DFT results

At the HSE06 level, the (100) surface of monoclinic HfO2 [P21/c] (15.1 Å film) shows a computed lowest direct bandgap of 5.339 eV. Measurements on bulk HfO2 (monoclinic, P21/c) find a smallest direct gap of 5.61 eV (powder, 300 K, diffuse reflectance).
According to SevenNet-l3i5 (machine-learned potential), neutral V_Mg in hexagonal YMg₆Ca₂ [P6/mmm, #191] (pure-element reservoirs, 27-atom supercell) has an E_form of 0.8 eV.